vanadyl molybdate (space group Ama2) | r2SCAN | crystallographic density D$_x$ 2.62 g/cm³ | energy relative to the most stable decomposition products 60 meV/atom | E$_{coh}$ per atom 5.76 eV atom⁻¹
AgCsSe (space group Cmcm) | PBE | cell volume per atom 47.7 Å³ per atom
CuLi$_3$O$_2$ (space group P4$_2$/mcm) | r2SCAN | ΔE$_f$ -1.61 eV atom⁻¹
FeAgSe$_2$ (space group Pna2$_1$) | r²SCAN+rVV10 | ΔE$_f$ -0.28 eV atom⁻¹
CsAuCl2 (space group R-3m) | PBE | ΔE$_f$ -1.17 eV atom⁻¹
cobalt trifluoride (space group C2/c), transition: Néel | PBE force theorem, Monte Carlo | force-theorem Neel temperature 217 K [experiment: CoF3 (rhombohedral): Néel temperature 460 K (G-type)]
CsRbMg2Bi2 (space group P4mm) | r²SCAN+rVV10 | cell volume per atom 36.5 Å³ per atom
SnIrZr (space group F-43m) | r2SCAN | crystallographic density D$_x$ 10.37 g/cm³ | E$_{coh}$ per atom 6.18 eV atom⁻¹ | density of states at the Fermi energy 1.59 per eV per atom
CrNaRbO$_4$ (space group Cc) | r2SCAN | cell volume per atom 18.5 Å³ per atom
MoLi$_2$NF$_5$ (space group P-1) | r2SCAN | maximum local magnetic moment 0.80 μB | saturation magnetization 0.00 T | magnetic energy difference ΔE = E$_{other}$ − E$_{FM}$ (lowest-energy other order) -71 meV per magnetic atom
ReRuO$_4$ (space group I4$_1$md) | r2SCAN | cell volume per atom 10.7 Å³ per atom
delafossite cuprous ferrite | r²SCANh | cell volume per atom 11.3 Å³ per atom [experiment: volume 11.41 Å³/atom (diffraction)]
sodium aurate (space group Cmcm) | HSE06 | computed direct gap E$_g$^dir 3.32 eV
RbCuSb2Se3S (space group Cmcm) | r²SCAN+rVV10 | bulk modulus 44 GPa
CrMnLiO$_4$ (space group Imma) | PBE | maximum local magnetic moment 2.42 μB | saturation magnetization 0.00 T | magnetic energy difference ΔE = E$_{other}$ − E$_{FM}$ (lowest-energy other order) -61 meV per magnetic atom
CoLuGe (space group Pnma) | r2SCAN | crystallographic density D$_x$ 10.18 g/cm³ | energy relative to the most stable decomposition products -9 meV/atom | E$_{coh}$ per atom 4.95 eV atom⁻¹ | density of states at the Fermi energy 0.36 per eV per atom
Fe$_2$LaP$_4$ (space group I4/mmm) | r2SCAN | crystallographic density D$_x$ 5.43 g/cm³ | energy relative to the most stable decomposition products 155 meV/atom | E$_{coh}$ per atom 4.51 eV atom⁻¹ | density of states at the Fermi energy 0.58 per eV per atom
PdAs (space group P6$_3$/mmc) | r²SCAN+rVV10 | computed VBM–CBM gap 0.00 eV
Cr$_3$Al$_2$Fe$_3$O$_{12}$ (space group R3) | r2SCAN | crystallographic density D$_x$ 4.97 g/cm³ | energy relative to the most stable decomposition products 33 meV/atom | E$_{coh}$ per atom 5.63 eV atom⁻¹
Sn$_2$PtPd$_3$Tm$_2$ (space group R3m) | PBE | energy relative to the most stable decomposition products 17 meV/atom
Cr$_2$AgOF$_5$ (space group P4/mbm) | r²SCAN+U | ΔE$_f$ -2.44 eV atom⁻¹
CrMgLa$_2$O$_6$ (space group P-1) | r2SCAN | net magnetic moment μ 0.00 Bohr magnetons per atom
OsMgO$_4$ (space group Cmmm) | HSE06 | computed VBM–CBM gap 1.72 eV
SnAg$_2$Na$_2$Te$_4$ (space group C2/m) | r2SCAN | computed VBM–CBM gap 0.23 eV
stannous chloride (space group P6$_3$/m) | r²SCAN+rVV10 | crystallographic density D$_x$ 3.86 g/cm³ | energy relative to the most stable decomposition products 5 meV/atom | E$_{coh}$ per atom 3.24 eV atom⁻¹ [experiment: SnCl2 (Pnma): density 3.952 g/cm³ (298 K, solidified from melt, specific gravity 25/4 C), cohesive energy 870.6 kJ/mol (standard enthalpy of atomisation at 298 K)]
metaarsenic acid (space group P4$_2$nm) | r²SCAN+rVV10 | net magnetic moment μ 0.00 Bohr magnetons per atom
olivine-type lithium magnesium phosphate | r2SCAN | cell volume per atom 10.0 Å³ per atom [experiment: volume 10.05 Å³/atom (diffraction)]
WCsOF$_5$ (space group Cm) | r²SCAN+rVV10 | crystallographic density D$_x$ 4.99 g/cm³ | E$_{coh}$ per atom 5.04 eV atom⁻¹
Eu$_2$PI (space group R-3m) | PBE | ΔE$_f$ -1.46 eV atom⁻¹
ZnCaSrN$_2$ (space group I4mm) | r²SCANh | ΔE$_f$ -0.74 eV atom⁻¹
WLiF$_4$ (space group P2/c) | r²SCAN+U | cell volume per atom 11.7 Å³ per atom
Lu3Au2Al4 (space group P-62m) | r2SCAN | crystallographic density D$_x$ 9.49 g/cm³ | energy relative to the most stable decomposition products 63 meV/atom | E$_{coh}$ per atom 4.48 eV atom⁻¹ | density of states at the Fermi energy 0.42 per eV per atom